DFT results

SOGGA11 predicts that tetragonal V2Pt3Zn (#123) has a calculated band gap of 0.00 eV.
MS0 predicts that tetragonal PuNTe (#129) (+3% biaxial strain in the (001) plane) has a density of states within about 0.2 eV of the Fermi level of 1.307 states/eV per atom, a spin polarisation near the Fermi level of 65.61 % and a largest spin moment on one atom of 4.020 μB.
DFT-HSE06 predicts that rhombohedral In4SeS2 (#166) has a calculated band gap of 0.00 eV.
SevenNet-0 (machine-learned potential) gives orthorhombic Sc5BiSe4 (#71) a shear modulus (Hill average) of 21.94 GPa, a Young's modulus (Hill average) of 59.98 GPa, a Poisson's ratio (Hill average) of 0.367, a longitudinal speed of sound in a polycrystal of 4.306 km/s, a transverse speed of sound in a polycrystal of 1.975 km/s and an elastic Debye temperature of 236.0 K.
HSEsol predicts that tetragonal Nb5Co2 (#139) has a density of states within about 0.2 eV of the Fermi level of 0.883 states/eV per atom.
DFT-HSE06 gives monoclinic KBe2F5 (#5) (+1% uniaxial strain along [001]) a longest distance from F to its first shell of neighbours of 1.573 Å and a mean transverse strain of -0.164 %.
BEEF-vdW predicts that MnFe7 (I4/mmm) (+5.4% shear strain between [100] and [001]) has a net moment of 2.01 μB/atom.
In the lab, unstrained MnPd (P4/mmm) shows a = 2.877, c = 3.585 Å (diffraction). DFT-PBEsol gives MnPd (P4/mmm) (+1.5% uniaxial strain along [001]) a lattice constant a of 2.765 Å, a lattice constant c of 3.675 Å, a density of 9.535 g/cm³, a mean distance to the nearest neighbour of 2.683 Å, a shortest distance from Mn to its first shell of neighbours of 2.683 Å and a longest distance from Mn to its first shell of neighbours of 2.765 Å.